First-principles data

According to PET-OMat-S (machine-learned potential), ordered CdSe₀.₅Te₀.₅ (P3m1) has an elastic stiffness constant C44 of 11.87 GPa, a ν_VRH of 0.341, a polycrystalline longitudinal sound velocity of 3.242 km s⁻¹, a shear sound speed (polycrystalline) of 1.591 km s⁻¹ and a Debye temperature from elastic constants of 165.8 K.

According to PET-OMAD-S (machine-learned potential), MgAl₂CGe (P3m1) has an elastic stiffness constant C44 of 55.95 GPa.

At the MACE-MPA-0 (machine-learned potential) level, Hf₃AlC₂ (P6₃/mmc) (on the lattice of Ti3AlC2) shows an elastic stiffness constant C44 of 187.3 GPa, a ν_VRH of 0.294, a polycrystalline longitudinal sound velocity of 6.528 km s⁻¹, a shear sound speed (polycrystalline) of 3.525 km s⁻¹ and a Debye temperature from elastic constants of 502.1 K.

According to PET-OMat-S (machine-learned potential), EuNi₂GaSi (I4mm) has an elastic stiffness constant C44 of 48.92 GPa.

According to PET-MAD-S 1.6 (machine-learned potential), In₂GaSb₃ (P3m1) has an elastic stiffness constant C44 of 20.88 GPa, a ν_VRH of 0.277, an empirical-model Hv of 3.488 GPa, a polycrystalline longitudinal sound velocity of 3.667 km s⁻¹, a shear sound speed (polycrystalline) of 2.036 km s⁻¹ and a Debye temperature from elastic constants of 210.5 K.

At the DFT-LDA level, Ga₃Al₃As₅Sb (P3m1) shows an elastic stiffness constant C44 of 36.85 GPa, a ν_VRH of 0.256, an empirical-model Hv of 6.123 GPa, a polycrystalline longitudinal sound velocity of 5.130 km s⁻¹, a shear sound speed (polycrystalline) of 2.940 km s⁻¹ and a Debye temperature from elastic constants of 340.9 K.

According to PET-OMat-S (machine-learned potential), AuNiO2 (P-4m2) has an elastic stiffness constant C44 of 8.49 GPa, a ν_VRH of 0.412, a polycrystalline longitudinal sound velocity of 3.678 km s⁻¹, a shear sound speed (polycrystalline) of 1.426 km s⁻¹ and a Debye temperature from elastic constants of 205.0 K.

At the MACE-MPA-0 (machine-learned potential) level, LaLuAl2O6 (P-3m1) shows an elastic stiffness constant C44 of 120.3 GPa.

At the MACE-MPA-0+D3(BJ) (machine-learned potential) level, Ag₃TaSb₂O₉ (P3̄m1) shows an elastic stiffness constant C44 of 99.98 GPa.

In the lab, InAs (F-43m) shows a Poisson's ratio of 0.282 (isotropic average of measured elastic constants), a Knoop hardness of 381 kgf/mm² (300 K), a longitudinal speed of sound of 4.2 km/s and a transverse speed of sound of 2.35 km/s. In the lab, InAs (sphalerite, F-43m) shows a Debye temperature of 249 K. At the DFT-LDA level, wurtzite InAs (remark: doubtful) shows an elastic stiffness constant C44 of 22.26 GPa, a ν_VRH of 0.311, an empirical-model Hv of 3.956 GPa, a polycrystalline longitudinal sound velocity of 4.068 km s⁻¹, a shear sound speed (polycrystalline) of 2.128 km s⁻¹ and a Debye temperature from elastic constants of 235.6 K.

According to r2SCAN meta-GGA, CaF2-type PtGa₂ has an elastic stiffness constant C44 of 24.43 GPa, a ν_VRH of 0.429, a polycrystalline longitudinal sound velocity of 3.903 km s⁻¹ and a shear sound speed (polycrystalline) of 1.377 km s⁻¹.

According to PET-MAD-S 1.6 (machine-learned potential), LiSbSe2 (R-3m) has an elastic stiffness constant C44 of 21.68 GPa, a ν_VRH of 0.239, a polycrystalline longitudinal sound velocity of 3.724 km s⁻¹, a shear sound speed (polycrystalline) of 2.180 km s⁻¹ and a Debye temperature from elastic constants of 252.4 K.

At the DFT (PBEsol) level, B2 ScAg shows an elastic stiffness constant C44 of 48.33 GPa, a ν_VRH of 0.350, a polycrystalline longitudinal sound velocity of 4.506 km s⁻¹, a shear sound speed (polycrystalline) of 2.164 km s⁻¹ and a Debye temperature from elastic constants of 269.9 K.

At the DFT (PBEsol) level, LuAl₃C₃ (P6₃/mmc) shows an elastic stiffness constant C44 of 154.8 GPa, a ν_VRH of 0.168, a polycrystalline longitudinal sound velocity of 7.965 km s⁻¹, a shear sound speed (polycrystalline) of 5.031 km s⁻¹ and a Debye temperature from elastic constants of 719.4 K.

According to PET-OMat-S (machine-learned potential), Sc₃Y₂N₅ (R3̄m) has an elastic stiffness constant C44 of 128.4 GPa.

According to SevenNet-l3i5 (machine-learned potential), EuGeSb₂ (P3m1) (remark: doubtful: it relaxed to a cell whose proportions differ from the given one's by over 8%) has an elastic stiffness constant C44 of 2.68 GPa, a ν_VRH of 0.402, a polycrystalline longitudinal sound velocity of 2.289 km s⁻¹, a shear sound speed (polycrystalline) of 0.925 km s⁻¹ and a Debye temperature from elastic constants of 93.26 K.